* MoSSe (space group Cm), (100)-plane biaxial strain: +1.5%: HSE06@PBE theoretical band gap 1.06 eV [experimental value: MoSSe (P3m1): optical gap = 1.78 eV (film, 1 layer, 0 K, photoluminescence of the neutral exciton)]
* MoNbS4 (space group P-6m2): r2SCAN+D3(BJ) bulk modulus 58 GPa
* W4Mo (space group I4/m): PET-OMAD-S (machine-learned potential) formation energy 0.00 eV/atom
* Co3InPbS2 (space group R-3m), -3% biaxial strain in the (0001) plane: DFT (PBEsol) volume 14.9 Å³/atom
* Co4Ni4Si3Ge (space group Pm), +1% uniaxial strain along [010]: DFT (PBEsol) theoretical band gap 0.00 eV
* Al2In2BiAs2Sb (space group Pmm2), -3% [010] uniaxial strain, lateral dimensions fixed: r2SCAN meta-GGA energy relative to the unstrained cell 8.631 meV/atom, uniaxial stress, positive in tension -3.156 GPa
* CuGaAsF (space group I212121): PET-MAD-S 1.6 (machine-learned potential) bulk modulus 19 GPa
* MnRhNiSn (space group F-43m): DFT (PBEsol) density of states within about 0.2 eV of the Fermi level 0.741 states/eV per atom, mean Fermi velocity 4.054 10⁵ m/s, spin polarisation near the Fermi level -31.71 %, largest spin moment on one atom 3.489 μB
* MnFeNi2 (space group C2/m), uniaxially strained by -1% along [100]: MEAM (force field) (remark: not the ground state) volume 11.5 Å³/atom
* ZrSi5C4Ge2 (space group Pmm2): DFT (PBE) (remark: doubtful: the average over energy may be far from the value at the Fermi level itself, and can even change the other way) density of states within about 0.4 eV of the Fermi level 0.203 states/eV per atom
* TaRhTe4, two-dimensional structure: DFT (PBE) work function 4.49 eV
* Cr2SO9 (space group Cmmm): DFT (PBE) density 3.267 g/cm³, mean distance to the nearest neighbour 1.711 Å, lattice constant a 6.892 Å, lattice constant b 11.58 Å, lattice constant c 3.568 Å, mean distance from the Cr site to its 6 nearest neighbours 1.818 Å